DFT results

Au2ZnSiS2Te2 (C2) was studied in PBEsol, where its E_form equals -0.20 eV atom⁻¹. Within SevenNet-l3i5 (machine-learned potential), chalcopyrite AgInS2 (I-42d) is found to have a cell volume per atom of 25.3 Å³ per atom. When it is measured, the volume is 24.16 Å³/atom (diffraction). ordered ZnS0.2Se0.8 (I-4) was studied in PBEsol (remark: doubtful: two programs disagree under PBEsol), where its ⟨ε∞⟩ equals 7.143 and its n∞ (orientational average) equals 2.673. ordered Si0.5Ge0.125Sn0.375 (Pmm2) (+1.6% biaxial strain in the (010) plane) was studied in GFN1-xTB (tight binding) (remark: without LO-TO splitting), where its highest optical phonon frequency at Γ equals 466 1/cm. Within r2SCAN, ordered Cs0.5Rb0.5KAuSb (Pm) is found to have a cell volume per atom of 37.4 Å³ per atom. Within optB88-vdW, MoNi (Pmma) (on the lattice of MoIr) is found to have an electronic density of states near the Fermi level (within about 0.2 eV) of 1.106 states/eV per atom and an average Fermi velocity of 2.730 10⁵ m/s. HfZrMoN2 (R3m) was studied in PET-OMAD-S (machine-learned potential), where its elastic stiffness c44 equals 53.60 GPa, its Poisson's ratio (Voigt–Reuss–Hill average) equals 0.346, its vL (polycrystal) equals 5.746 km s⁻¹, its polycrystalline transverse sound velocity equals 2.789 km s⁻¹ and its Debye temperature ΘD from the average sound velocity equals 399.1 K. CaPdH2 (R-3m) was studied in M06-2X, where its calculated VBM–CBM gap equals 3.54 eV.